First-principles data

In the lab, CdO (Fm-3m) shows a volume of 12.95 Å³/atom (diffraction). According to r2SCAN+D3(BJ), zinc-blende CdO has a V/N of 16.3 Å³/atom.
At the HISS level, AgZnLa2Ge2 in P-6m2 shows a theoretical E_gap of 0.00 eV.
At the optB88-vdW level, Zn3Cd2STe4 in R3m shows a V/N of 29.9 Å³/atom.
According to DFT-HSE06, Sn3Si5 in P-43m has a min. optical phonon freq. at Γ (imag. as negative) of 75.85 cm-1.
According to HISS, Lu3MgO in Pm-3m (ε_biax = +3% in the (111) plane) has a V/N of 22.0 Å³/atom.
According to DFT-r2SCAN, SrCaSn2Te3S in Pm (remark: doubtful: the cells may differ in a second way, such as a distortion that only some of them made, so their differences needn't come from the stated change) has a theoretical E_gap of 1.25 eV.
At the DFT-r2SCAN level, antifluorite Mg2C (ε_biax = +0.75% in the (110) plane) shows a theoretical E_gap of 1.08 eV.
At the PET-OMat-S (machine-learned potential) level, CuSn2Sb in R-3m (remark: without LO-TO splitting) shows an ω_max(Γ) of 137 cm-1.